{"formula": "AgN4NaTa2", "sg": "No. 1", "xc": "CHGNet 0.3.0 (machine-learned potential)", "mean atomic volume [Å3/atom]": 15.9}
{"formula": "OPb", "sg": "No. 62", "experiment": "OPb (P4/nmm): volume 19.64 Å³/atom (diffraction)", "xc": "DFT (LDA)", "remark": "doubtful", "mean atomic volume [Å3/atom]": 17.8}
{"formula": "FeSbTe", "sg": "No. 14", "case": "+1.5% uniaxial strain along [100]", "xc": "PET-OMAD-S (machine-learned potential)", "mean atomic volume [Å3/atom]": 20.0}
{"formula": "HfSnPtS6", "sg": "P-31c", "xc": "r2SCAN+rVV10", "mean atomic volume [Å3/atom]": 22.1}
{"formula": "NbAu3", "sg": "Pmmn", "xc": "r2SCAN+SOC", "mean atomic volume [Å3/atom]": 17.3}
{"formula": "La4CuO7", "sg": "C2/m", "xc": "DFT (r2SCAN)", "mean atomic volume [Å3/atom]": 15.1}
{"formula": "Ni3O7Zn", "sg": "No. 148", "case": "+1% biaxial strain in the (0001) plane", "xc": "PET-MAD-S 1.6 (machine-learned potential)", "mean atomic volume [Å3/atom]": 10.1}
{"formula": "S2TaTe2W", "sg": "No. 156", "xc": "r2SCAN+D3(BJ)", "mean atomic volume [Å3/atom]": 22.0}
{"formula": "Sc3Sn", "sg": "No. 221", "xc": "DFT (LDA)", "mean atomic volume [Å3/atom]": 21.1}
{"formula": "GaNaO2", "sg": "No. 194", "experiment": "GaNaO2 (Pna21): volume 13.12 Å³/atom (diffraction)", "xc": "DFT (r2SCAN)", "mean atomic volume [Å3/atom]": 12.3}
{"formula": "CuPTe3", "sg": "No. 136", "xc": "DFT-PBEsol", "mean atomic volume [Å3/atom]": 26.2}
{"formula": "AgAuS", "sg": "No. 11", "xc": "PET-OMat-S+D3(BJ) (machine-learned potential)", "mean atomic volume [Å3/atom]": 21.8}
{"formula": "C2GaW3", "sg": "No. 194", "xc": "SevenNet-0 (machine-learned potential)", "remark": "doubtful: it relaxed to a cell whose proportions differ from the given one's by over 8%", "mean atomic volume [Å3/atom]": 12.6}
{"formula": "AuNb", "sg": "No. 123", "xc": "mBEEF", "mean atomic volume [Å3/atom]": 16.9}
{"formula": "O2Se", "sg": "No. 225", "experiment": "O2Se (P42/mbc): volume 14.58 Å³/atom (139 K, diffraction)", "xc": "r2SCAN+D3(BJ)", "mean atomic volume [Å3/atom]": 10.6}
{"formula": "CrNiW", "sg": "No. 74", "case": "-2% biaxial strain in the (010) plane", "xc": "DFT (r2SCAN)", "mean atomic volume [Å3/atom]": 12.2}
{"formula": "CCl3F3Si", "sg": "C2/m", "case": "+2.4% uniaxial strain along [100]", "experiment": "unstrained CCl3F3Si (C2/m): volume 21.24 Å³/atom (diffraction)", "xc": "rVV10", "mean atomic volume [Å3/atom]": 20.4}
{"formula": "AgP2Zr", "sg": "No. 129", "xc": "MACE-MPA-0 (machine-learned potential)", "mean atomic volume [Å3/atom]": 16.7}
{"formula": "CeFTe", "sg": "No. 129", "xc": "DFT-PBEsol", "mean atomic volume [Å3/atom]": 21.7}
{"formula": "BaCa2CdO8Si2", "sg": "No. 164", "xc": "DFT (r2SCAN)", "mean atomic volume [Å3/atom]": 13.6}
{"formula": "ordered Sr0.5Ca0.5IrO3", "sg": "No. 12", "xc": "hybrid DFT (HSE06)", "mean atomic volume [Å3/atom]": 11.7}
{"formula": "Au2CaSe4", "sg": "No. 88", "case": "at 1 GPa", "xc": "DFT (r2SCAN)", "mean atomic volume [Å3/atom]": 23.8}
{"formula": "Nb3Pt8W", "sg": "No. 71", "xc": "SevenNet-l3i5 (machine-learned potential)", "mean atomic volume [Å3/atom]": 16.4}
{"formula": "ordered Ta2V3Ge0.5Si0.5", "sg": "No. 164", "case": "+1% biaxial strain in the (0001) plane", "xc": "PET-OMAD-S (machine-learned potential)", "mean atomic volume [Å3/atom]": 14.6}
{"formula": "MnFe2Pb3", "sg": "Cmmm", "xc": "hybrid DFT (HSE06)", "mean atomic volume [Å3/atom]": 22.3}
{"formula": "La7O12Y", "sg": "No. 6", "xc": "PET-OMAD-S (machine-learned potential)", "mean atomic volume [Å3/atom]": 15.5}
{"formula": "AgAsSr", "sg": "No. 187", "experiment": "AgAsSr (P63/mmc): volume 24.55 Å³/atom (diffraction)", "xc": "DFT (LDA)", "mean atomic volume [Å3/atom]": 23.7}
{"formula": "SSeSn6Te4", "sg": "No. 164", "xc": "vdW-DF2", "mean atomic volume [Å3/atom]": 34.4}
{"formula": "AlB2", "sg": "No. 191", "xc": "hybrid DFT (HSE06)", "mean atomic volume [Å3/atom]": 8.5}
{"formula": "Mn3Pt", "sg": "No. 221", "case": "spins parallel", "xc": "TM", "remark": "doubtful: the cell isn't fully relaxed", "mean atomic volume [Å3/atom]": 11.8}
{"formula": "ordered Nb0.5Ta1.5C", "sg": "No. 12", "case": "+1.5% biaxial strain in the (001) plane", "xc": "DFT-PBEsol", "mean atomic volume [Å3/atom]": 13.9}
{"formula": "ordered Cd0.2Hg0.4Zn0.4S", "sg": "No. 160", "xc": "hybrid DFT (HSE06)", "mean atomic volume [Å3/atom]": 23.4}